Task: estimate the PBEsol result for a film with its surfaces parallel to the (010) planes of ditantalum pentoxide (Ta2O5) (with a thickness of about 13 Å).
Answer: computed direct gap E_g,dir 1.937 eV

Q: What does HSEsol give for orthorhombic W2MoSi6 (C222, No. 21)?
A: The computed direct gap E_g,dir is 0.977 eV.

Task: estimate the HSE06@PBE result for a trigonal Mg6S3Te2Se(10-10) slab (P31m, No. 157) (12.8 Å thick layer).
Answer: computed direct gap E_g,dir 3.333 eV

Task: estimate the LDA result for a trigonal CdHgSSe(11-20) slab (P3m1, No. 156) (8.4 Å thick layer).
Answer: computed direct gap E_g,dir 1.166 eV

When MoTe2 (P63/mmc) is measured, the smallest direct gap is 1.06 eV (roughly, as the A exciton's energy, at an unstated temperature, by spectroscopic ellipsometry, on exfoliated multilayer flakes).
Task: estimate the r²SCAN result for a freestanding sheet of 2H-molybdenum(IV) telluride (P63/mmc, No. 194) (1 layer thick).
Answer: computed direct gap E_g,dir 1.216 eV

Q: What does HSE06@PBE give for ZrSiC2 (P63mc)?
A: The computed direct gap E_g,dir is 1.663 eV.

Q: What does LDA give for SnGeSeTe (Pmc21)?
A: The computed direct gap E_g,dir is 0.560 eV.

Q: What does PBE give for a rhombohedral Li2Zn2PAs(11-20) slab (R3m, No. 160) (4.1 Å thick layer)?
A: The computed direct gap E_g,dir is 1.533 eV.

Q: What does PBE0@PBE give for an orthorhombic MgZnF4(100) slab (Cmmm, No. 65) (6.7 Å thick layer)?
A: The computed direct gap E_g,dir is 7.553 eV.

Q: What does PBEsol give for a (100)-oriented surface of orthorhombic hafnium zirconate (HfZrO4) (Pmmn, No. 59) (7.1 Å thick layer)?
A: The computed direct gap E_g,dir is 3.596 eV.

In the lab, SbO2 (Pna21) shows a band gap of 3.26 eV (powder, UV-vis absorption at room temperature).
Q: What does HSE06 give for β-SbO2 (C2/c)?
A: The computed direct gap E_g,dir is 3.501 eV.

Task: estimate the HSE06@PBE result for a sheet of W2MoS3Se3 (Cm) (1 layer).
Answer: computed direct gap E_g,dir 2.302 eV

In experiments on bulk Ag2O (Pn-3m), the band gap is 1.4 eV (direct, approximate).
Q: What does HSE06+D3(BJ)-ATM give for a cuprite-type disilver oxide(111) slab (Pn-3m, No. 224) (8.0 Å thick layer)?
A: The computed direct gap E_g,dir is 1.624 eV.

Task: estimate the HSE06@PBE result for a rhombohedral GaBP2(11-20) slab (R3m, No. 160) (7.0 Å thick layer).
Answer: computed direct gap E_g,dir 1.831 eV

In experiments on bulk TiO2 (anatase, I41/amd), the smallest direct gap is 3.5 eV.
Q: What does HSE06 give for a titanium(IV) oxide-II(001) slab (Pbcn, No. 60) (7.3 Å thick layer)?
A: The computed direct gap E_g,dir is 3.641 eV.

Q: What does HSE06@PBE give for rhombohedral Li3AgPCl (R3m, No. 160)?
A: The computed direct gap E_g,dir is 3.045 eV.

Task: estimate the PBE result for a (110) film of InSb (about 12 Å thick, with Bi for the outermost Sb).
Answer: computed direct gap E_g,dir 0.510 eV

Task: estimate the PBE result for a trigonal LiBSe2(11-20) slab (P3m1, No. 156) (3.5 Å thick layer).
Answer: computed direct gap E_g,dir 2.485 eV

In the lab, bulk YNbO4 (C2/c) shows a band gap of 4.1 eV (powder, absorption edge and luminescence excitation).
Q: What does PBEsol give for a (001)-oriented surface of monoclinic yttrium orthoniobate (YNbO4) (P2/c, No. 13) (13.1 Å thick layer)?
A: The computed direct gap E_g,dir is 3.540 eV.

Q: What does HSE06@PBE give for a rhombohedral GaAlSb2(11-20) slab (R3m, No. 160) (8.7 Å thick layer)?
A: The computed direct gap E_g,dir is 1.538 eV.

Experimentally, ZrTiO4 (alloy, Pbcn) has a band gap of 3.65 eV (diffuse reflectance at room temperature).
Task: estimate the HSE06 result for monoclinic zirconium titanate (ZrTiO4) (Pc, No. 7).
Answer: computed direct gap E_g,dir 4.653 eV

As measured, Si3N4 (cubic spinel, Fd-3m) has a band gap of 4.8 eV (powder, soft X-ray absorption and emission spectroscopy).
Task: estimate the HSEsol result for β-trisilicon tetranitride (P63/m, No. 176).
Answer: computed direct gap E_g,dir 5.836 eV

Task: estimate the HSE06 result for a monoclinic Ga2AlAs2Sb(010) slab (Cm, No. 8) (8.4 Å thick layer).
Answer: computed direct gap E_g,dir 1.779 eV

Task: estimate the r²SCAN result for a freestanding sheet of hexagonal MoSSe (P63mc, No. 186) (3 monolayers).
Answer: computed direct gap E_g,dir 0.481 eV

Experimentally, GaP0.5As0.5 (alloy, F-43m) has a smallest direct gap of 2.04 eV (polycrystal, 1e+17 carriers per cm³, 300 K, electroreflectance).
Q: What does RPBE give for orthorhombic Ga2PAs (Pmc21, No. 26)?
A: The computed direct gap E_g,dir is 0.964 eV.

Task: estimate the HSE06@PBE result for a monoclinic GeSiO4(010) slab (P21/c, No. 14) (8.7 Å thick layer).
Answer: computed direct gap E_g,dir 4.611 eV

Task: estimate the PBE result for monoclinic CoAsP (P21, No. 4).
Answer: computed direct gap E_g,dir 0.381 eV

Q: What does TPSS give for an orthorhombic CdHgTe2(100) slab (Pmn21, No. 31) (9.2 Å thick layer)?
A: The computed direct gap E_g,dir is 1.367 eV.

Experimentally, MgSiO3 (enstatite, Pbca) has a band gap of 8.8 eV (300 K, normal-incidence specular reflectance).
Q: What does PBE+D3 give for akimotoite (magnesium metasilicate)?
A: The computed direct gap E_g,dir is 6.507 eV.

Q: What does HSE06@PBE give for a sheet of HfSn2Se6 (C2/m) (2 layers)?
A: The computed direct gap E_g,dir is 1.496 eV.

Q: What does HSE06@PBE give for a freestanding sheet of monoclinic Sn3S2Se4 (C2/m, No. 12) (2 monolayers)?
A: The computed direct gap E_g,dir is 1.745 eV.

Task: estimate the r²SCAN result for a hexagonal BaAgAs(11-20) slab (P63/mmc, No. 194) (9.1 Å thick layer).
Answer: computed direct gap E_g,dir 0.694 eV